CaCu<sub>2</sub>SnSe<sub>4</sub> in I-4, tetragonal
functional: DFT-HSE06
calculated minimum direct energy gap: 1.00 eV
bandgap calculated with spin–orbit coupling (SOC): 0.93 eV

CaGaAlSe<sub>4</sub> in P4/nbm, tetragonal
functional: DFT-HSE06
calculated minimum direct energy gap: 3.47 eV

SrLaCuS3 in Pnma
functional: DFT-HSE06
calculated minimum direct energy gap: 2.39 eV
experiment: SrLaCuS3 (alloy, Pnma): band gap = 1.86 eV (diffuse reflectance)

AgCuI<sub>2</sub> in I-42d, tetragonal
functional: DFT-HSE06
calculated minimum direct energy gap: 2.41 eV

K<sub>2</sub>HfO<sub>3</sub> in P6<sub>3</sub>/mcm, hexagonal
functional: DFT-HSE06
calculated minimum direct energy gap: 5.92 eV
bandgap calculated with spin–orbit coupling (SOC): 5.91 eV

Bi<sub>3</sub>InO<sub>6</sub> in Ia-3, cubic
functional: DFT-HSE06
calculated minimum direct energy gap: 3.41 eV

RbTlO in C2/m, monoclinic
functional: DFT-HSE06
calculated minimum direct energy gap: 2.55 eV
bandgap calculated with spin–orbit coupling (SOC): 1.97 eV

LaFe3(BO3)4 in R32
functional: DFT-HSE06
calculated minimum direct energy gap: 3.72 eV
calculated density: 4.38 g/cm^3
ΔE vs. competing phases: 23 meV atom⁻¹

Tl<sub>2</sub>MgF<sub>8</sub> in C2/m, monoclinic
functional: DFT-HSE06
calculated minimum direct energy gap: 4.26 eV

Cu<sub>2</sub>ZnSiSe<sub>2</sub>S<sub>2</sub> in C2, monoclinic
functional: DFT-HSE06
calculated minimum direct energy gap: 2.46 eV
bandgap calculated with spin–orbit coupling (SOC): 2.43 eV

dolomite-type barium titanium borate in R-3, rhombohedral
functional: DFT-HSE06
calculated minimum direct energy gap: 4.24 eV

ThPtSn in F-43m, cubic
functional: DFT-HSE06
calculated minimum direct energy gap: 1.24 eV
calculated density: 11.67 g/cm^3
ΔE vs. competing phases: -139 meV atom⁻¹

PrSeF in P4/nmm, tetragonal
functional: DFT-HSE06
remark: 4f levels left out
calculated minimum direct energy gap: 1.74 eV

SiAs<sub>2</sub>Te<sub>4</sub> in R-3m, rhombohedral
functional: DFT-HSE06
calculated minimum direct energy gap: 0.21 eV
bandgap calculated with spin–orbit coupling (SOC): 0.18 eV

ScRuIn in I4mm, tetragonal
functional: DFT-r2SCAN
calculated minimum direct energy gap: 0.53 eV
bandgap calculated with spin–orbit coupling (SOC): 0.24 eV

Sc3BO6 in Cmc21
functional: DFT-HSE06
calculated minimum direct energy gap: 5.65 eV

Li2CaO2 in P-3m1
functional: DFT-HSE06
calculated minimum direct energy gap: 6.65 eV

KBi<sub>2</sub>CuS<sub>4</sub> in Cmc2<sub>1</sub>, orthorhombic
functional: DFT-HSE06
calculated minimum direct energy gap: 1.50 eV
bandgap calculated with spin–orbit coupling (SOC): 0.77 eV

Li<sub>2</sub>SiOS<sub>2</sub> in Cmc2<sub>1</sub>, orthorhombic
functional: DFT-HSE06
calculated minimum direct energy gap: 4.79 eV

AgSi<sub>2</sub>P<sub>3</sub> in Cc, monoclinic
functional: DFT-HSE06
calculated minimum direct energy gap: 0.87 eV
bandgap calculated with spin–orbit coupling (SOC): 0.87 eV

Rb<sub>4</sub>OBr<sub>2</sub> in I4/mmm, tetragonal
functional: DFT-HSE06
calculated minimum direct energy gap: 1.71 eV

ZnIn<sub>2</sub>SeS<sub>3</sub> in P1, triclinic
functional: DFT-HSE06
calculated minimum direct energy gap: 2.37 eV
bandgap calculated with spin–orbit coupling (SOC): 2.34 eV

LiCaSb in Pnma, orthorhombic
functional: DFT-HSE06
calculated minimum direct energy gap: 1.22 eV
bandgap calculated with spin–orbit coupling (SOC): 1.06 eV

Bi<sub>2</sub>Si<sub>2</sub>O<sub>7</sub> in C2/m, monoclinic
functional: r2SCANh
calculated minimum direct energy gap: 3.49 eV
bandgap calculated with spin–orbit coupling (SOC): 2.97 eV
calculated density: 6.42 g/cm^3
ΔE vs. competing phases: 60 meV atom⁻¹